| Formula | Symmetry | Case | Method | Remark | net magnetization [μB/atom] | lab value |
|---|---|---|---|---|---|---|
| Ti4Cu3Ni3 | #65 | 1 + 1 superlattice | HSEsol | - | 0.10 | - |
| Sc4Os3Ru3Co2 | #166 | 1 + 1 superlattice | HSE06 | doubtful: the cells may be in different spin or electronic states, so their differences needn't come from the stated change | 0.16 | - |
| CoPtNi | #187 | - | PBEsol+SOC | - | 0.97 | - |
| Ni6MnBi | #225 | 1 + 1 superlattice | PBEsol+SOC | - | 0.59 | - |
| IrCo3 | #44 | - | r²SCAN+rVV10 | - | 1.48 | - |
| MgMnSe2 | #129 | 2 + 2 superlattice | HISS | not the ground state | 1.25 | - |
| ordered Fe3Si0.5Ge0.5 | #200 | 1 + 1 superlattice | LDA | - | 1.41 | - |
| Co2NiCuIn4 | #25 | - | PBEsol | - | 0.09 | - |
| SrIrO3 | #63 | - | HSEsol | - | 0.20 | - |
| MnCo2Sn | #225 | - | HSE06 | - | 1.46 | saturation moment per atom 1.235 μB (powder, 5 K, SQUID) |
| Fe2Pd3Au | #65 | - | r2SCAN | - | 1.25 | - |
| wolframite-type manganese molybdate | - | - | r²SCAN0 | not the ground state | 0.83 | - |
| Mn2SSe2 | - | sheet, two layers, turned 180°, Se over Se | LDA | - | 1.24 | - |
| CuCo2Sn | #123 | - | BLYP | - | 0.30 | - |
| CoNi | #129 | - | mBEEF | - | 1.27 | Co0.5Ni0.5 (alloy, Fm-3m): saturation moment per atom 1.14 μB |
| SrCaVO3 | #10 | 1 + 1 superlattice | r²SCAN+D3(BJ) | not the ground state | 0.50 | - |
| MnNiSi | Pnma | - | HSE06 | - | 1.05 | saturation moment per atom 0.837 μB (orthorhombic Co2P type, powder, Faraday method) |
| ordered MnAl0.5In0.5 | #123 | - | LDA | - | 1.33 | - |
| Sc2IrCo | #225 | - | LDA | - | 0.03 | - |
| Mn2Co4AlGe | #123 | 1 + 1 superlattice | WC | - | 1.13 | - |
| TaMnNi2 | #139 | - | PBEsol+SOC | - | 0.60 | - |
| Ti2FeRh | #225 | - | PBEsol+SOC | - | 0.14 | - |
| Mn2FeGa | #123 | - | vdW-DF | - | 1.43 | Mn2FeGa (tetragonal Heusler (D0_22-type), I4/mmm): saturation moment per atom 0.1775 μB (5 K, magnetometry) |
| Fe3Al | Fm-3m | - | HSE06 | doubtful: the cells may be in different spin or electronic states, so their differences needn't come from the stated change | 2.03 | saturation moment per atom 1.3 μB |